Calculated properties

| formula | symmetry | theory | result | observed |
|---|---|---|---|---|
| Y₂CrPt₃Si₄ | P-4m2, #115 | r2SCAN | largest sphere-integrated spin magnetisation 2.73 μ_B | - |
| CdNpI6 | P-31m | r2SCAN+rVV10 | largest sphere-integrated spin magnetisation 3.15 μ_B | - |
| Y₂CoAu | P4/mmm, #123 | r2SCAN | largest sphere-integrated spin magnetisation 1.57 μ_B | - |
| Sr₂CoRh₂ | Immm, #71 | r2SCAN | largest sphere-integrated spin magnetisation 2.05 μ_B | - |
| MnPS₃ | R-3, #148 | r2SCAN+rVV10 | largest sphere-integrated spin magnetisation 4.33 μ_B | MnPS3 (C2/m): ordered moment = 4.43 μB (for Mn, by neutron diffraction) |
| Hf₄Fe₂Sn₅ | P2/m, #10 | r2SCAN | largest sphere-integrated spin magnetisation 1.58 μ_B | - |
| CuCrTe₄ | P2/m, #10 | r2SCAN+rVV10 | largest sphere-integrated spin magnetisation 3.07 μ_B | - |
| Sr₂CaRh₃O₈ | R3m, #160 | r2SCAN | largest sphere-integrated spin magnetisation 0.17 μ_B | - |
| PaI₄ | C2/c, #15 | r2SCAN+rVV10 | largest sphere-integrated spin magnetisation 1.01 μ_B | - |
| WFePd₄ | P4/mmm, #123 | r2SCAN | largest sphere-integrated spin magnetisation 3.36 μ_B | - |
| CaVGe₃ | P6₃/mmc, #194 | r2SCAN | largest sphere-integrated spin magnetisation 0.50 μ_B; E(best non-AM order) − E(best AM order) -1.6 meV per magnetic atom | - |
| V₆O₅F₁₉ | P1, #1 | r2SCAN+U+rVV10 | largest sphere-integrated spin magnetisation 0.73 μ_B | - |
| BaSr₂CoF₈ | P2/m, #10 | r2SCAN+U | largest sphere-integrated spin magnetisation 2.66 μ_B | - |
| ZrMnIn₅ | P4/mmm, #123 | r2SCAN | largest sphere-integrated spin magnetisation 3.42 μ_B | - |
| Bi₂CoTiO₆ | Pm, #6 | r2SCAN+U | largest sphere-integrated spin magnetisation 2.51 μ_B | - |
| Mo₂CrSi | P4₂/mmc, #131 | r2SCAN | largest sphere-integrated spin magnetisation 2.15 μ_B | - |
| ZrTiSb | Pnma, #62 | r2SCAN | largest sphere-integrated spin magnetisation 0.67 μ_B; E(best non-AM order) − E(best AM order) -24 meV per magnetic atom | - |
| Bi₃Mn₂O₇ | Cm, #8 | r2SCAN+U | largest sphere-integrated spin magnetisation 4.01 μ_B; mean spin-splitting energy over the uppermost 1 eV of the occupied bands 0.012 eV; mean spin-splitting energy over the first 1 eV of the unoccupied bands 0.017 eV; E(best non-AM order) − E(best AM order) 0.5 meV per magnetic atom | - |
| BaMnBiF | P4/nmm | r2SCAN+rVV10 | largest sphere-integrated spin magnetisation 4.27 μ_B | - |
| monoclinic Li₂Mn(SO₄)₂ | - | r2SCAN+U | largest sphere-integrated spin magnetisation 4.26 μ_B; mean spin-splitting energy over the uppermost 1 eV of the occupied bands 0.009 eV; mean spin-splitting energy over the first 1 eV of the unoccupied bands 0.010 eV; E(best non-AM order) − E(best AM order) 0.4 meV per magnetic atom | ordered moment = 4.59 μB (for Mn, 1.85 K, neutron powder diffraction) |
| Fe₃Mo₅N₈ | C2/m, #12 | r2SCAN | largest sphere-integrated spin magnetisation 3.23 μ_B | - |
| BaPbMnSe₃ | Cmcm, #63 | r2SCAN+rVV10 | largest sphere-integrated spin magnetisation 4.20 μ_B | - |
| MgNiPtO₄ | Imma, #74 | r2SCAN+U | largest sphere-integrated spin magnetisation 1.69 μ_B; E(best non-AM order) − E(best AM order) -9.7 meV per magnetic atom | - |
| Ca2InMoO6 | P21/c | r2SCAN+U | largest sphere-integrated spin magnetisation 0.53 μ_B; E(best non-AM order) − E(best AM order) -0.8 meV per magnetic atom | - |